We ran r2SCAN on In₂GaAlSe₄ (C2) (+4.5% equibiaxial strain in (001), other strain components zero) and found that its calculated smallest direct gap is 2.179 eV.

We ran TASK on Si₂C₃ (I4̄m2) (under 10 GPa pressure) and found that its calculated smallest direct gap is 2.076 eV.

When Mg₂ZnS₃ (P3̄m1) is calculated with B3LYP, the calculated smallest direct gap is 3.599 eV.

We ran HSE06 on Mg₅SSeTe₃ (R3m) and found that its calculated smallest direct gap is 2.519 eV.

We ran HSE06 on Cs2LiInCl6 (P-3m1) (+1.5% uniaxial strain along [1-100]) and found that its calculated smallest direct gap is 5.090 eV, its energy relative to the unstrained cell is 0.401 meV/atom and its uniaxial stress, positive in tension is 0.277 GPa.

We ran HISS+SOC on Cs₂NaTa₃O₉ (P3̄m1) and found that its calculated smallest direct gap is 3.722 eV and its hole mass (harmonic mean over directions) is 0.743 m_e.

We ran DD-r²SCANH on ordered Mg₀.₅Zn₀.₅S (P4̄m2) (+2% equibiaxial strain in (001), other strain components zero) and found that its calculated smallest direct gap is 4.274 eV.

We ran HSE06 on Sr3In2As4 (C2/m) and found that its calculated smallest direct gap is 0.984 eV.

Measurements on MoTe2 (P63/mmc) find a smallest direct gap of 1.06 eV (spectroscopic ellipsometry). When MoTe₂ (P6̄m2) is calculated with HSE06, the calculated smallest direct gap is 1.495 eV.

We ran HSE06 on CaTiF6 (Fm-3m) (+1% uniaxial strain along [110]) and found that its calculated smallest direct gap is 7.056 eV.

When GaHCl (I4/mmm) is calculated with DD-r²SCANH, the calculated smallest direct gap is 5.158 eV.

In the lab, unstrained Ca2V2O7 (P-1) shows a band gap of 2.67 eV (powder, UV-visible absorption edge). When Ca₂V₂O₇ (P1̄) (under uniaxial strain of +3% in the [010] direction, other dimensions fixed) is calculated with BEEF-vdW, the calculated smallest direct gap is 2.849 eV.

As measured, unstrained CdTe (F-43m) has a band gap of 1.45 eV (bulk). We ran r²SCANh on cinnabar CdTe (P3121) (+2.4% biaxial strain in the (10-10) plane) and found that its calculated smallest direct gap is 1.279 eV.

When Cd₃SnS₃Te (R3m) is calculated with WC, the calculated smallest direct gap is 1.627 eV.

We ran PBEsol+D3 on PbCaS₂ (R3̄m) and found that its calculated smallest direct gap is 1.731 eV.

We ran LDA on Ba₃As₂O₈ (R3̄m) and found that its calculated smallest direct gap is 4.435 eV.